{"compound": "Tl9Sb2AsS9", "space_group": "P3m1", "method": "GGA-PBE", "remark": "doubtful", "hole effective mass mh* harmonically averaged over directions [m_e]": 1.272}
{"compound": "AgK5Se3", "space_group": "P-62m", "system": "+1.5% (0001) biaxial strain", "method": "HSE06@PBE", "calculated minimum direct band gap [eV]": 1.928}
{"compound": "WMo2O9", "space_group": "P-3m1", "system": "external pressure of 7.5 GPa", "method": "GGA-PBEsol", "lattice parameter a [Å]": 5.309, "cell parameter along the c axis [Å]": 6.501, "D_calc [g cm⁻³]": 5.438, "⟨dNN⟩ [Å]": 1.875, "minimum first-shell distance around W [Å]": 1.882, "longest W–X distance (X = first-shell neighbor) [Å]": 1.882}
{"compound": "W2NbS6", "system": "2D sheet, under an in-plane biaxial strain of -2%", "method": "GGA-PBEsol", "⟨dNN⟩ [Å]": 2.395, "distance between the outermost atomic planes [Å]": 3.182, "minimum first-shell distance around W [Å]": 2.386, "longest W–X distance (X = first-shell neighbor) [Å]": 2.396}
{"compound": "Mg2Na4SeS3", "space_group": "P1", "method": "HSE06@PBE", "calculated electronic band gap [eV]": 3.5}
{"compound": "Al2GaYN4", "space_group": "P3m1", "method": "HSE", "calculated minimum direct band gap [eV]": 3.520}
{"compound": "VTi2Hf2N5", "space_group": "R-3m", "system": "uniaxial [11-20] strain of -4.5%", "method": "GGA-PBE", "N(E) within ~0.2 eV of EF [states/eV per atom]": 0.448, "elastic strain energy [meV per atom]": 28.20, "longitudinal stress in uniaxial tension (+) or compression (−) [GPa]": -19.88}
{"compound": "ReNbS4", "system": "2D sheet, under an in-plane biaxial strain of +4.8%", "method": "GGA-PBEsol", "remark": "without LO-TO splitting", "highest phonon wavenumber at q = 0 (without LO–TO splitting) [cm-1]": 423}
{"compound": "GaP", "space_group": "R-3m", "measured": "GaP (F-43m): smallest direct gap = 2.88 eV (0 K, optical absorption)", "method": "PBE0@PBE", "calculated minimum direct band gap [eV]": 2.515}
{"compound": "MgCaOS", "space_group": "R3m", "method": "GGA-PBEsol", "V/N [Å3/atom]": 15}
{"compound": "AlCoFe2", "space_group": "P4/mmm", "method": "EAM (force field)", "remark": "doubtful: it relaxed to a cell whose proportions differ from the given one's by over 8%; without LO-TO splitting", "highest phonon wavenumber at q = 0 (without LO–TO splitting) [cm-1]": 297}
{"compound": "Al2GaN3", "space_group": "P3m1", "measured": "Al2GaN3 (alloy, P63mc): band gap = 4.87 eV (film, optical transmittance and reflectance)", "method": "GW (G0W0 from PBEsol)", "calculated electronic band gap [eV]": 4.4}
{"compound": "ordered Ga0.25Sc0.75N", "space_group": "Pmm2", "system": "external pressure of 8 GPa", "method": "GGA-PBE", "lowest zone-center optical phonon frequency (negative if imaginary) [cm-1]": 73.31, "mean high-frequency relative permittivity": 7.476, "zero-frequency electronic refractive index (directional average)": 2.734}
{"compound": "hexagonal close-packed Al", "method": "GGA-PBEsol", "lowest zone-center optical phonon frequency (negative if imaginary) [cm-1]": 147.3}
{"compound": "ScCdInO4", "space_group": "R3m", "system": "-2% biaxial strain in the (11-20) plane", "method": "GGA-PBEsol", "elastic strain energy [meV per atom]": 5.743, "average in-plane normal stress (+ tensile, − compressive) [GPa]": -3.172}
{"compound": "LiNbO2", "space_group": "P63/mmc", "system": "-3.6% uniaxial strain along [0001]", "method": "GGA-PBEsol", "hole effective mass mh* harmonically averaged over directions [m_e]": 0.561, "elastic strain energy [meV per atom]": 10.21, "longitudinal stress in uniaxial tension (+) or compression (−) [GPa]": -9.603}